Task: estimate the r²SCAN+rVV10 result for BiInS3 (P21/m).
Answer: volume 26.9 Å³/atom

Q: What does r²SCAN+U give for Na3FeO3 (P21/c)?
A: The volume is 13.5 Å³/atom.
In the lab, it shows a volume of 13.73 Å³/atom (diffraction).

Q: What does r2SCAN give for Al2IrO6 (P42/mnm)?
A: The volume is 9.5 Å³/atom.

Task: estimate the r2SCAN result for YFe6Ga6 (Immm).
Answer: volume 14.2 Å³/atom

Q: What does r2SCAN give for NiAs-type NbS (P63/mmc)?
A: The volume is 15.6 Å³/atom.
In the lab, NbS (P63/mmc) shows a volume of 15.42 Å³/atom (diffraction).

Q: What does r2SCAN give for AlSbO4·H2O (P-1)?
A: The volume is 10.4 Å³/atom.

Q: What does r2SCAN give for W2FeB2 (Immm)?
A: The volume is 10.3 Å³/atom.

Q: What does r2SCAN give for Mg3GaN (Pm-3m)?
A: The volume is 15.4 Å³/atom.

Task: estimate the r²SCAN+rVV10 result for KNa4Cl5 (R-3m).
Answer: volume 23.0 Å³/atom

Q: What does HSE06 give for AgCuGa2Se4 (I-42m)?
A: The volume is 23.6 Å³/atom.

Q: What does r²SCAN+rVV10 give for Li2IrSn (F-43m)?
A: The volume is 15.0 Å³/atom.

Task: estimate the r²SCAN+rVV10 result for Pt3Pb2Se2 (R-3m) (without spin polarization).
Answer: volume 22.0 Å³/atom

Task: estimate the r²SCAN+rVV10 result for LaBiOS2 (P4/nmm).
Answer: volume 22.7 Å³/atom

Q: What does HSE06 give for CuV5O12 (C2)?
A: The volume is 13.5 Å³/atom.

Q: What does r2SCAN give for rock-salt LaSe (Fm-3m)?
A: The volume is 28.5 Å³/atom.
In experiments on LaSe (Fm-3m), the volume is 27.60 Å³/atom (diffraction).

Task: estimate the r²SCAN+rVV10 result for Sc2(SeO3)(SeO4)(TeO3) (P21/c).
Answer: volume 14.4 Å³/atom
As measured, it has a volume of 14.64 Å³/atom (298 K, diffraction).

Q: What does r2SCAN give for MnGaB (Cmcm)?
A: The volume is 10.9 Å³/atom.

Q: What does r²SCAN+U give for alpha-MnMoO4-type CrVO4?
A: The volume is 11.8 Å³/atom.
Experiment gives it a volume of 11.66 Å³/atom (293 K, diffraction).

Q: What does r2SCAN give for Sr3AlSb3 (Cmce)?
A: The volume is 34.6 Å³/atom.

Task: estimate the r2SCAN result for Al(SeH)Se (Pm).
Answer: volume 23.3 Å³/atom

Task: estimate the r²SCAN+rVV10 result for Ni2InGe (P21/m).
Answer: volume 15.0 Å³/atom

Q: What does r2SCAN give for LiTl2InF6 (Fm-3m)?
A: The volume is 14.8 Å³/atom.

Q: What does r²SCAN+U+rVV10 give for CaV2O5 (Pmmn)?
A: The volume is 12.2 Å³/atom.

Task: estimate the r2SCAN result for LaRu5 (P6/mmm).
Answer: volume 17.5 Å³/atom

Task: estimate the r2SCAN result for KCaAsO4 (Cmcm).
Answer: volume 15.0 Å³/atom

Task: estimate the r2SCAN result for Mn2Co3Al (Cmmm).
Answer: volume 11.4 Å³/atom

Task: estimate the r²SCAN+rVV10 result for CuMg2InSe4 (Cm).
Answer: volume 25.1 Å³/atom

Q: What does r2SCAN give for Sr2NdMn3O9 (C2/c)?
A: The volume is 11.2 Å³/atom.

Q: What does r2SCAN give for layered LiCoO2 (R-3m) (no spin)?
A: The volume is 7.9 Å³/atom.
When LiCoO2 (R-3m) is measured, the volume is 8.04 Å³/atom (298 K, diffraction).

Task: estimate the r2SCAN result for Ni (without spin polarization).
Answer: volume 10.4 Å³/atom
In experiments on Ni (Fm-3m), the volume is 10.94 Å³/atom (293 K, diffraction).

Task: estimate the rev-vdW-DF2 result for Nb3MoSe8 (Pm).
Answer: volume 21.3 Å³/atom

Task: estimate the r2SCAN result for CoAl2 (Fd-3m).
Answer: volume 13.0 Å³/atom